According to r²SCAN, Ca6Sn2NF (space group Fm-3m) has a κ_L along a at 300 K (BTE, r2SCAN) of 3.48 W/mK, a lattice contribution to the thermal conductivity along b at 300 K (Boltzmann transport, r2SCAN meta-GGA) of 3.48 W/mK, a κ_L,c(300 K) from DFT (r2SCAN) + phonon BTE of 3.48 W/mK, a Λ_50 at 300 K (phonon BTE, r2SCAN) of 18.7 nm, an average lattice thermal conductivity κ_L at 300 K without isotope scattering (Boltzmann transport equation, r2SCAN) of 3.54 W/mK and a fractional four-phonon contribution to the inverse lifetime of heat-carrying phonons at 300 K from Boltzmann transport theory at the r2SCAN level of 15.6 %.
At the r²SCAN level, ordered Hg0.25Cd0.5Zn0.25Sb (space group Pc, #7) shows a κ_L along a at 300 K (BTE, r2SCAN) of 0.33 W/mK, a lattice contribution to the thermal conductivity along b at 300 K (Boltzmann transport, r2SCAN meta-GGA) of 0.41 W/mK, a κ_L,c(300 K) from DFT (r2SCAN) + phonon BTE of 0.39 W/mK, a Λ_50 at 300 K (phonon BTE, r2SCAN) of 21.8 nm, an average lattice thermal conductivity κ_L at 300 K without isotope scattering (Boltzmann transport equation, r2SCAN) of 0.38 W/mK and a fractional four-phonon contribution to the inverse lifetime of heat-carrying phonons at 300 K from Boltzmann transport theory at the r2SCAN level of 28.9 %.
At the r²SCAN+rVV10 level, RbMnP (space group P4/nmm) (remark: without scattering by spins) shows a κ_L along a at 300 K (BTE, r2SCAN) of 7.87 W/mK, a lattice contribution to the thermal conductivity along b at 300 K (Boltzmann transport, r2SCAN meta-GGA) of 7.87 W/mK, a κ_L,c(300 K) from DFT (r2SCAN) + phonon BTE of 1.82 W/mK, an average lattice thermal conductivity κ_L at 300 K without isotope scattering (Boltzmann transport equation, r2SCAN) of 5.90 W/mK and a highest principal lattice thermal conductivity (LTC) at 300 K from an r2SCAN phonon BTE calculation of 7.87 W/mK.
According to r²SCAN, LiGaGe2N4 (space group Pmn2_1, #31) has a κ_L along a at 300 K (BTE, r2SCAN) of 71.79 W/mK, a lattice contribution to the thermal conductivity along b at 300 K (Boltzmann transport, r2SCAN meta-GGA) of 55.16 W/mK, a κ_L,c(300 K) from DFT (r2SCAN) + phonon BTE of 75.02 W/mK, a Λ_50 at 300 K (phonon BTE, r2SCAN) of 324.8 nm, an average lattice thermal conductivity κ_L at 300 K without isotope scattering (Boltzmann transport equation, r2SCAN) of 74.68 W/mK and a fractional four-phonon contribution to the inverse lifetime of heat-carrying phonons at 300 K from Boltzmann transport theory at the r2SCAN level of 1.9 %.
At the r²SCAN+rVV10 level, BaSn3S4 (space group Pm, #6) shows a κ_L along a at 300 K (BTE, r2SCAN) of 1.01 W/mK, a lattice contribution to the thermal conductivity along b at 300 K (Boltzmann transport, r2SCAN meta-GGA) of 1.57 W/mK, a κ_L,c(300 K) from DFT (r2SCAN) + phonon BTE of 0.91 W/mK, a Λ_50 at 300 K (phonon BTE, r2SCAN) of 11.0 nm, an average lattice thermal conductivity κ_L at 300 K without isotope scattering (Boltzmann transport equation, r2SCAN) of 1.17 W/mK and a fractional four-phonon contribution to the inverse lifetime of heat-carrying phonons at 300 K from Boltzmann transport theory at the r2SCAN level of 16.8 %.
According to r²SCAN+rVV10, Mg4HgCd2ZnSb16 (space group P1) has a κ_L along a at 300 K (BTE, r2SCAN) of 1.86 W/mK, a lattice contribution to the thermal conductivity along b at 300 K (Boltzmann transport, r2SCAN meta-GGA) of 1.78 W/mK, a κ_L,c(300 K) from DFT (r2SCAN) + phonon BTE of 2.72 W/mK, a Λ_50 at 300 K (phonon BTE, r2SCAN) of 106.8 nm, an average lattice thermal conductivity κ_L at 300 K without isotope scattering (Boltzmann transport equation, r2SCAN) of 2.13 W/mK and a fractional four-phonon contribution to the inverse lifetime of heat-carrying phonons at 300 K from Boltzmann transport theory at the r2SCAN level of 15.6 %.
According to r²SCAN+rVV10, Cu2SiTe3 (space group Cc, #9) has a κ_L along a at 300 K (BTE, r2SCAN) of 7.23 W/mK, a lattice contribution to the thermal conductivity along b at 300 K (Boltzmann transport, r2SCAN meta-GGA) of 6.78 W/mK, a κ_L,c(300 K) from DFT (r2SCAN) + phonon BTE of 7.03 W/mK, a Λ_50 at 300 K (phonon BTE, r2SCAN) of 152.4 nm, an average lattice thermal conductivity κ_L at 300 K without isotope scattering (Boltzmann transport equation, r2SCAN) of 7.10 W/mK and a fractional four-phonon contribution to the inverse lifetime of heat-carrying phonons at 300 K from Boltzmann transport theory at the r2SCAN level of 13.0 %.
According to r²SCAN+rVV10, InSiSe3 (space group P-31m, #162) has a κ_L along a at 300 K (BTE, r2SCAN) of 4.26 W/mK, a lattice contribution to the thermal conductivity along b at 300 K (Boltzmann transport, r2SCAN meta-GGA) of 4.26 W/mK, a κ_L,c(300 K) from DFT (r2SCAN) + phonon BTE of 1.54 W/mK, a Λ_50 at 300 K (phonon BTE, r2SCAN) of 53.2 nm, an average lattice thermal conductivity κ_L at 300 K without isotope scattering (Boltzmann transport equation, r2SCAN) of 3.39 W/mK and a fractional four-phonon contribution to the inverse lifetime of heat-carrying phonons at 300 K from Boltzmann transport theory at the r2SCAN level of 5.3 %.
According to r²SCAN, LiMoO2 (space group P-1, #2) has a κ_L along a at 300 K (BTE, r2SCAN) of 4.77 W/mK, a lattice contribution to the thermal conductivity along b at 300 K (Boltzmann transport, r2SCAN meta-GGA) of 11.96 W/mK, a κ_L,c(300 K) from DFT (r2SCAN) + phonon BTE of 9.82 W/mK, a Λ_50 at 300 K (phonon BTE, r2SCAN) of 31.4 nm, an average lattice thermal conductivity κ_L at 300 K without isotope scattering (Boltzmann transport equation, r2SCAN) of 8.64 W/mK and a fractional four-phonon contribution to the inverse lifetime of heat-carrying phonons at 300 K from Boltzmann transport theory at the r2SCAN level of 15.0 %.
According to r²SCAN, ordered Mg0.5Zn0.5SiAs2 (space group I-4, #82) has a κ_L along a at 300 K (BTE, r2SCAN) of 16.32 W/mK, a lattice contribution to the thermal conductivity along b at 300 K (Boltzmann transport, r2SCAN meta-GGA) of 16.32 W/mK, a κ_L,c(300 K) from DFT (r2SCAN) + phonon BTE of 16.33 W/mK, a Λ_50 at 300 K (phonon BTE, r2SCAN) of 224.4 nm, an average lattice thermal conductivity κ_L at 300 K without isotope scattering (Boltzmann transport equation, r2SCAN) of 16.69 W/mK and a fractional four-phonon contribution to the inverse lifetime of heat-carrying phonons at 300 K from Boltzmann transport theory at the r2SCAN level of 9.7 %.
According to r²SCAN, GdLu3O6 (space group Pm, #6) (remark: without scattering by spins) has a κ_L along a at 300 K (BTE, r2SCAN) of 4.42 W/mK, a lattice contribution to the thermal conductivity along b at 300 K (Boltzmann transport, r2SCAN meta-GGA) of 6.19 W/mK, a κ_L,c(300 K) from DFT (r2SCAN) + phonon BTE of 4.41 W/mK, an average lattice thermal conductivity κ_L at 300 K without isotope scattering (Boltzmann transport equation, r2SCAN) of 5.02 W/mK and a highest principal lattice thermal conductivity (LTC) at 300 K from an r2SCAN phonon BTE calculation of 6.19 W/mK.
According to r²SCAN, Al6TeO12 (space group C2/m, #12) has a κ_L along a at 300 K (BTE, r2SCAN) of 12.29 W/mK, a lattice contribution to the thermal conductivity along b at 300 K (Boltzmann transport, r2SCAN meta-GGA) of 15.27 W/mK, a κ_L,c(300 K) from DFT (r2SCAN) + phonon BTE of 10.05 W/mK, a Λ_50 at 300 K (phonon BTE, r2SCAN) of 80.8 nm, an average lattice thermal conductivity κ_L at 300 K without isotope scattering (Boltzmann transport equation, r2SCAN) of 12.38 W/mK and a fractional four-phonon contribution to the inverse lifetime of heat-carrying phonons at 300 K from Boltzmann transport theory at the r2SCAN level of 2.0 %.
At the r²SCAN+rVV10 level, CaMgP2Se6 (space group R3, #146) shows a κ_L along a at 300 K (BTE, r2SCAN) of 4.30 W/mK, a lattice contribution to the thermal conductivity along b at 300 K (Boltzmann transport, r2SCAN meta-GGA) of 4.30 W/mK, a κ_L,c(300 K) from DFT (r2SCAN) + phonon BTE of 0.89 W/mK, a Λ_50 at 300 K (phonon BTE, r2SCAN) of 47.8 nm, an average lattice thermal conductivity κ_L at 300 K without isotope scattering (Boltzmann transport equation, r2SCAN) of 3.20 W/mK and a fractional four-phonon contribution to the inverse lifetime of heat-carrying phonons at 300 K from Boltzmann transport theory at the r2SCAN level of 9.0 %.
According to r²SCAN, Al2CTe (space group I-42d, #122) has a κ_L along a at 300 K (BTE, r2SCAN) of 19.51 W/mK, a lattice contribution to the thermal conductivity along b at 300 K (Boltzmann transport, r2SCAN meta-GGA) of 19.51 W/mK, a κ_L,c(300 K) from DFT (r2SCAN) + phonon BTE of 22.65 W/mK, a Λ_50 at 300 K (phonon BTE, r2SCAN) of 187.7 nm, an average lattice thermal conductivity κ_L at 300 K without isotope scattering (Boltzmann transport equation, r2SCAN) of 21.84 W/mK and a fractional four-phonon contribution to the inverse lifetime of heat-carrying phonons at 300 K from Boltzmann transport theory at the r2SCAN level of 3.4 %.
According to r²SCAN+rVV10, CeOBr2 (space group P6_3/mmc, #194) has a κ_L along a at 300 K (BTE, r2SCAN) of 4.56 W/mK, a lattice contribution to the thermal conductivity along b at 300 K (Boltzmann transport, r2SCAN meta-GGA) of 4.56 W/mK, a κ_L,c(300 K) from DFT (r2SCAN) + phonon BTE of 1.15 W/mK, a Λ_50 at 300 K (phonon BTE, r2SCAN) of 21.5 nm, an average lattice thermal conductivity κ_L at 300 K without isotope scattering (Boltzmann transport equation, r2SCAN) of 3.44 W/mK and a fractional four-phonon contribution to the inverse lifetime of heat-carrying phonons at 300 K from Boltzmann transport theory at the r2SCAN level of 9.0 %.
At the r²SCAN level, Ag2InGaTe2Se2 (space group Pc) shows a κ_L along a at 300 K (BTE, r2SCAN) of 1.04 W/mK, a lattice contribution to the thermal conductivity along b at 300 K (Boltzmann transport, r2SCAN meta-GGA) of 0.97 W/mK, a κ_L,c(300 K) from DFT (r2SCAN) + phonon BTE of 0.92 W/mK, a Λ_50 at 300 K (phonon BTE, r2SCAN) of 75.3 nm, an average lattice thermal conductivity κ_L at 300 K without isotope scattering (Boltzmann transport equation, r2SCAN) of 0.98 W/mK and a fractional four-phonon contribution to the inverse lifetime of heat-carrying phonons at 300 K from Boltzmann transport theory at the r2SCAN level of 27.2 %.
According to r²SCAN, LuCuO2 (space group Pnma, #62) has a κ_L along a at 300 K (BTE, r2SCAN) of 6.84 W/mK, a lattice contribution to the thermal conductivity along b at 300 K (Boltzmann transport, r2SCAN meta-GGA) of 5.39 W/mK, a κ_L,c(300 K) from DFT (r2SCAN) + phonon BTE of 9.88 W/mK, a Λ_50 at 300 K (phonon BTE, r2SCAN) of 51.8 nm, an average lattice thermal conductivity κ_L at 300 K without isotope scattering (Boltzmann transport equation, r2SCAN) of 7.43 W/mK and a fractional four-phonon contribution to the inverse lifetime of heat-carrying phonons at 300 K from Boltzmann transport theory at the r2SCAN level of 11.2 %.
At the r²SCAN+rVV10 level, ordered CdSb0.5As0.5 (space group P2_1/c, #14) shows a κ_L along a at 300 K (BTE, r2SCAN) of 0.45 W/mK, a lattice contribution to the thermal conductivity along b at 300 K (Boltzmann transport, r2SCAN meta-GGA) of 0.65 W/mK, a κ_L,c(300 K) from DFT (r2SCAN) + phonon BTE of 0.62 W/mK, a Λ_50 at 300 K (phonon BTE, r2SCAN) of 13.3 nm, an average lattice thermal conductivity κ_L at 300 K without isotope scattering (Boltzmann transport equation, r2SCAN) of 0.57 W/mK and a fractional four-phonon contribution to the inverse lifetime of heat-carrying phonons at 300 K from Boltzmann transport theory at the r2SCAN level of 29.0 %.
According to r²SCAN, 2H-silicon carbide (space group P6_3mc, #186) has a κ_L along a at 300 K (BTE, r2SCAN) of 501.56 W/mK, a lattice contribution to the thermal conductivity along b at 300 K (Boltzmann transport, r2SCAN meta-GGA) of 501.56 W/mK, a κ_L,c(300 K) from DFT (r2SCAN) + phonon BTE of 428.96 W/mK, a Λ_50 at 300 K (phonon BTE, r2SCAN) of 950.3 nm, an average lattice thermal conductivity κ_L at 300 K without isotope scattering (Boltzmann transport equation, r2SCAN) of 537.80 W/mK and a fractional four-phonon contribution to the inverse lifetime of heat-carrying phonons at 300 K from Boltzmann transport theory at the r2SCAN level of 1.0 %. In the lab, SiC (4H, P63mc) shows a thermal conductivity of 345 W/(m K) (single crystal, along c, 300 K, semi-insulating). In the lab, SiC (α, P63mc) shows a thermal conductivity of 490 W/(m K) (in the basal plane).
At the r²SCAN level, Ba2Ge (space group Pnma, #62) shows a κ_L along a at 300 K (BTE, r2SCAN) of 0.80 W/mK, a lattice contribution to the thermal conductivity along b at 300 K (Boltzmann transport, r2SCAN meta-GGA) of 0.84 W/mK, a κ_L,c(300 K) from DFT (r2SCAN) + phonon BTE of 0.83 W/mK, a Λ_50 at 300 K (phonon BTE, r2SCAN) of 12.9 nm, an average lattice thermal conductivity κ_L at 300 K without isotope scattering (Boltzmann transport equation, r2SCAN) of 0.82 W/mK and a fractional four-phonon contribution to the inverse lifetime of heat-carrying phonons at 300 K from Boltzmann transport theory at the r2SCAN level of 9.8 %.
According to r²SCAN, RbSnBi (space group P6_3mc, #186) has a κ_L along a at 300 K (BTE, r2SCAN) of 1.61 W/mK, a lattice contribution to the thermal conductivity along b at 300 K (Boltzmann transport, r2SCAN meta-GGA) of 1.61 W/mK, a κ_L,c(300 K) from DFT (r2SCAN) + phonon BTE of 1.13 W/mK, a Λ_50 at 300 K (phonon BTE, r2SCAN) of 19.2 nm, an average lattice thermal conductivity κ_L at 300 K without isotope scattering (Boltzmann transport equation, r2SCAN) of 1.46 W/mK and a fractional four-phonon contribution to the inverse lifetime of heat-carrying phonons at 300 K from Boltzmann transport theory at the r2SCAN level of 14.8 %.
According to r²SCAN, Be2GeO4 (space group I-4, #82) has a κ_L along a at 300 K (BTE, r2SCAN) of 59.03 W/mK, a lattice contribution to the thermal conductivity along b at 300 K (Boltzmann transport, r2SCAN meta-GGA) of 59.03 W/mK, a κ_L,c(300 K) from DFT (r2SCAN) + phonon BTE of 51.92 W/mK, a Λ_50 at 300 K (phonon BTE, r2SCAN) of 218.7 nm, an average lattice thermal conductivity κ_L at 300 K without isotope scattering (Boltzmann transport equation, r2SCAN) of 62.22 W/mK and a fractional four-phonon contribution to the inverse lifetime of heat-carrying phonons at 300 K from Boltzmann transport theory at the r2SCAN level of 1.5 %.
According to r²SCAN, BeAl2SiO6 (space group P2_1/c, #14) has a κ_L along a at 300 K (BTE, r2SCAN) of 22.53 W/mK, a lattice contribution to the thermal conductivity along b at 300 K (Boltzmann transport, r2SCAN meta-GGA) of 24.16 W/mK, a κ_L,c(300 K) from DFT (r2SCAN) + phonon BTE of 31.45 W/mK, a Λ_50 at 300 K (phonon BTE, r2SCAN) of 81.4 nm, an average lattice thermal conductivity κ_L at 300 K without isotope scattering (Boltzmann transport equation, r2SCAN) of 26.50 W/mK and a fractional four-phonon contribution to the inverse lifetime of heat-carrying phonons at 300 K from Boltzmann transport theory at the r2SCAN level of 2.7 %.
At the r²SCAN level, Ga4Al2O9 (space group P-3c1) shows a κ_L along a at 300 K (BTE, r2SCAN) of 11.34 W/mK, a lattice contribution to the thermal conductivity along b at 300 K (Boltzmann transport, r2SCAN meta-GGA) of 11.34 W/mK, a κ_L,c(300 K) from DFT (r2SCAN) + phonon BTE of 14.45 W/mK, a Λ_50 at 300 K (phonon BTE, r2SCAN) of 86.9 nm, an average lattice thermal conductivity κ_L at 300 K without isotope scattering (Boltzmann transport equation, r2SCAN) of 12.53 W/mK and a fractional four-phonon contribution to the inverse lifetime of heat-carrying phonons at 300 K from Boltzmann transport theory at the r2SCAN level of 5.4 %.
According to r²SCAN+rVV10, Bi2Nb3Te5 (space group R3m, #160) has a κ_L along a at 300 K (BTE, r2SCAN) of 6.61 W/mK, a lattice contribution to the thermal conductivity along b at 300 K (Boltzmann transport, r2SCAN meta-GGA) of 6.61 W/mK, a κ_L,c(300 K) from DFT (r2SCAN) + phonon BTE of 6.75 W/mK, a Λ_50 at 300 K (phonon BTE, r2SCAN) of 137.8 nm, an average lattice thermal conductivity κ_L at 300 K without isotope scattering (Boltzmann transport equation, r2SCAN) of 6.72 W/mK and a fractional four-phonon contribution to the inverse lifetime of heat-carrying phonons at 300 K from Boltzmann transport theory at the r2SCAN level of 1.4 %.
According to r²SCAN+rVV10, As2Se3 (space group C2/m) has a κ_L along a at 300 K (BTE, r2SCAN) of 0.66 W/mK, a lattice contribution to the thermal conductivity along b at 300 K (Boltzmann transport, r2SCAN meta-GGA) of 2.41 W/mK, a κ_L,c(300 K) from DFT (r2SCAN) + phonon BTE of 0.99 W/mK, a Λ_50 at 300 K (phonon BTE, r2SCAN) of 12.2 nm, an average lattice thermal conductivity κ_L at 300 K without isotope scattering (Boltzmann transport equation, r2SCAN) of 1.35 W/mK and a fractional four-phonon contribution to the inverse lifetime of heat-carrying phonons at 300 K from Boltzmann transport theory at the r2SCAN level of 11.1 %. Experimentally, As2Se3 (phase not stated) has a thermal conductivity of 1.4 W/(m K) (298 K) and a thermal conductivity of 1.4 W/(m K) (polycrystal, 300 K, approximate value).
According to r²SCAN+rVV10, ordered Mg0.125Cd0.875Te2 (space group P-4, #81) has a κ_L along a at 300 K (BTE, r2SCAN) of 1.28 W/mK, a lattice contribution to the thermal conductivity along b at 300 K (Boltzmann transport, r2SCAN meta-GGA) of 1.28 W/mK, a κ_L,c(300 K) from DFT (r2SCAN) + phonon BTE of 0.75 W/mK, a Λ_50 at 300 K (phonon BTE, r2SCAN) of 44.0 nm, an average lattice thermal conductivity κ_L at 300 K without isotope scattering (Boltzmann transport equation, r2SCAN) of 1.12 W/mK and a fractional four-phonon contribution to the inverse lifetime of heat-carrying phonons at 300 K from Boltzmann transport theory at the r2SCAN level of 15.9 %.
According to r²SCAN, Cu2AgSnP7 (space group P-1, #2) has a κ_L along a at 300 K (BTE, r2SCAN) of 1.77 W/mK, a lattice contribution to the thermal conductivity along b at 300 K (Boltzmann transport, r2SCAN meta-GGA) of 1.68 W/mK, a κ_L,c(300 K) from DFT (r2SCAN) + phonon BTE of 1.73 W/mK, a Λ_50 at 300 K (phonon BTE, r2SCAN) of 32.9 nm, an average lattice thermal conductivity κ_L at 300 K without isotope scattering (Boltzmann transport equation, r2SCAN) of 1.77 W/mK and a fractional four-phonon contribution to the inverse lifetime of heat-carrying phonons at 300 K from Boltzmann transport theory at the r2SCAN level of 13.4 %.
According to r²SCAN, ordered ZnGeAs0.5P1.5 (space group C2, #5) has a κ_L along a at 300 K (BTE, r2SCAN) of 27.54 W/mK, a lattice contribution to the thermal conductivity along b at 300 K (Boltzmann transport, r2SCAN meta-GGA) of 25.76 W/mK, a κ_L,c(300 K) from DFT (r2SCAN) + phonon BTE of 29.72 W/mK, a Λ_50 at 300 K (phonon BTE, r2SCAN) of 361.4 nm, an average lattice thermal conductivity κ_L at 300 K without isotope scattering (Boltzmann transport equation, r2SCAN) of 29.48 W/mK and a fractional four-phonon contribution to the inverse lifetime of heat-carrying phonons at 300 K from Boltzmann transport theory at the r2SCAN level of 7.2 %.
At the r²SCAN level, yttrium scandate (space group Ibca, #73) shows a κ_L along a at 300 K (BTE, r2SCAN) of 7.70 W/mK, a lattice contribution to the thermal conductivity along b at 300 K (Boltzmann transport, r2SCAN meta-GGA) of 7.70 W/mK, a κ_L,c(300 K) from DFT (r2SCAN) + phonon BTE of 6.92 W/mK, a Λ_50 at 300 K (phonon BTE, r2SCAN) of 56.9 nm, an average lattice thermal conductivity κ_L at 300 K without isotope scattering (Boltzmann transport equation, r2SCAN) of 7.44 W/mK and a fractional four-phonon contribution to the inverse lifetime of heat-carrying phonons at 300 K from Boltzmann transport theory at the r2SCAN level of 2.0 %. In experiments on YScO3 (cubic sesquioxide, Ia-3), the thermal conductivity is 4.1 W/(m K) (single crystal, undoped).
At the r²SCAN level, CuVF6 (space group P-1, #2) (remark: without scattering by spins) shows a κ_L along a at 300 K (BTE, r2SCAN) of 4.13 W/mK, a lattice contribution to the thermal conductivity along b at 300 K (Boltzmann transport, r2SCAN meta-GGA) of 3.16 W/mK, a κ_L,c(300 K) from DFT (r2SCAN) + phonon BTE of 6.07 W/mK, an average lattice thermal conductivity κ_L at 300 K without isotope scattering (Boltzmann transport equation, r2SCAN) of 4.09 W/mK and a highest principal lattice thermal conductivity (LTC) at 300 K from an r2SCAN phonon BTE calculation of 6.08 W/mK.
According to r²SCAN+rVV10, CaMg2Bi2 (space group P-3m1, #164) has a κ_L along a at 300 K (BTE, r2SCAN) of 5.06 W/mK, a lattice contribution to the thermal conductivity along b at 300 K (Boltzmann transport, r2SCAN meta-GGA) of 5.06 W/mK, a κ_L,c(300 K) from DFT (r2SCAN) + phonon BTE of 5.12 W/mK, a Λ_50 at 300 K (phonon BTE, r2SCAN) of 63.7 nm, an average lattice thermal conductivity κ_L at 300 K without isotope scattering (Boltzmann transport equation, r2SCAN) of 5.11 W/mK and a fractional four-phonon contribution to the inverse lifetime of heat-carrying phonons at 300 K from Boltzmann transport theory at the r2SCAN level of 12.0 %. Experimentally, it has a thermal conductivity of 2.91 W/(m K) (polycrystal, 295 K, less the electrons' part, measured total less Wiedemann-Franz electronic part) and a thermal conductivity of 2.9 W/(m K) (polycrystal, 302 K, less the electrons' part).